DFT results

| Crystal | Space group | System | observed | Method | Remark | Result |
|---|---|---|---|---|---|---|
| C15 TaV2 | Fd-3m | - | a = 7.16 Å (MgCu2 type, neutron diffraction) | PBE+D3 | - | lattice constant a 7.045 Å |
| manganese titanate-I | - | - | ordered moment = 4.55 μB (for Mn, at 4.2 K, by neutron diffraction) | revTPSS | - | spin moment of Mn 3.93 μB |
| stolzite (lead tungstate) | - | at the r²SCAN equilibrium geometry | optical gap = 4.3 eV (exciton peak from polarized reflectivity) | DD-r2SCANH with spin-orbit coupling | - | theoretical least direct gap 5.04 eV |
| AgIO3 (silver iodate) | Pca21 | - | volume = 15.94 Å³/atom (diffraction) | BLYP | - | volume 19 Å³ per atom |
| scheelite lithium gadolinium fluoride | - | - | - | PBE | - | static dielectric constant 9 |
| chalcopyrite MgSiP2 | I-42d | on the r2SCAN structure | band gap = 2.03 eV (chalcopyrite) | G₀W₀@r2SCAN | - | theoretical band gap 2.4 eV |
| MgCu2-type Fe2Zr | - | - | volume = 14.83 Å³/atom (diffraction) | r2SCAN+D3 | - | volume 15 Å³ per atom |
| beta-barium orthotitanate | - | - | formation enthalpy = -538 kcal/mol (298 K) | r2SCAN | - | formation energy -3.2 eV per atom |
| orthorhombic germanium selenide | - | structure relaxed with r2SCAN+rVV10 | refractive index = 4.25 (at 589 nm) | PBEsol | on the structure from r²SCAN+rVV10, of the electrons alone, at long wavelengths | refractive index 3.90; birefringence 0.139 |
| ClO3PbV | Pnma | structure relaxed with r2SCAN+rVV10 | band gap = 2.25 eV (powder, diffuse reflectance) | an optimally tuned hybrid with spin-orbit coupling | - | theoretical least direct gap 4.11 eV |
| Ba | Im-3m | - | shear modulus = 4.86 GPa (A2, 298 K), Young's modulus = 12.8 GPa (bcc), Poisson's ratio = 0.28 (A2, 298 K), C11 = 12.6 GPa (single crystal), C12 = 8 GPa (single crystal) | HSEsol | - | isotropic shear modulus 5.94 GPa; isotropic Young's modulus 14.6 GPa; isotropic Poisson's ratio 0.226; elastic constant C11 12.1 GPa; elastic constant C12 7.2 GPa; elastic constant C13 7.2 GPa |
| CuMnO2 | C2/m | - | - | revPBE+D3 | in its own antiferromagnetic order | net magnetic moment 0.0 μB per atom |
| AlGeNa | P4/nmm | - | a = 4.163, c = 7.415 Å (anti-PbFCl type, single crystal, single-crystal XRD) | vdW-DF-cx | - | lattice constant a 4.158 Å; lattice constant c 7.393 Å |
| wurtzite-derived beryllium silicon nitride | - | - | a = 4.977, b = 5.747, c = 4.674 Å (diffraction, on the paper's own axes) | SCAN | - | lattice constant a 4.963 Å; lattice constant b 5.733 Å; lattice constant c 4.667 Å |
| Li2O6TeW | P21/c | - | volume = 12.21 Å³/atom (293 K, diffraction) | LAK | - | volume 13 Å³ per atom |
| α-tungsten hexachloride | - | - | formation enthalpy = -603.2 kJ/mol | BEEF-vdW | - | formation energy -1.0 eV per atom |
| MnP-type iridium monosilicide | Pnma | - | a = 5.546 Å (powder, on the paper's own axes) | LAK | - | lattice constant a 5.601 Å; lattice constant b 3.201 Å; lattice constant c 6.370 Å |
| Ni3Sn4 | C2/m | - | - | optB86b-vdW | - | elastic constant C33 171 GPa; elastic constant C44 63.4 GPa; elastic constant C66 48.3 GPa |
| NaSb | P21/c | - | a = 6.8, b = 6.34, c = 12.48 Å (experimental cell quoted from Crystal Structures 1, on the paper's own axes) | PBEsol | - | lattice constant a 6.715 Å; lattice constant b 6.328 Å; lattice constant c 12.362 Å; cell angle β 117.52 degrees |
| Dy3Ga5O12 garnet | - | geometry optimized at the r²SCAN-D4 level | - | r2SCAN | - | electronic permittivity 3.85 |
| face-centered cubic lead | - | - | C44 = 14.4 GPa (fcc, single crystal, 298 K) | revPBE+D3 | - | elastic constant C33 55.3 GPa; elastic constant C44 21.9 GPa; elastic constant C66 21.9 GPa |
| Tl2Ba2CaCu2O8 (Tl-2212) | I4/mmm | - | - | MS2 | in its own antiferromagnetic order | net magnetic moment 0.0 μB per atom |
| cubic Laves phase Co2Nb | - | - | - | PBE+D3 | - | net magnetic moment 0.0 μB per atom |
| Ge3Sc5 | P63/mcm | - | - | BEEF-vdW | - | volume 20 Å³ per atom |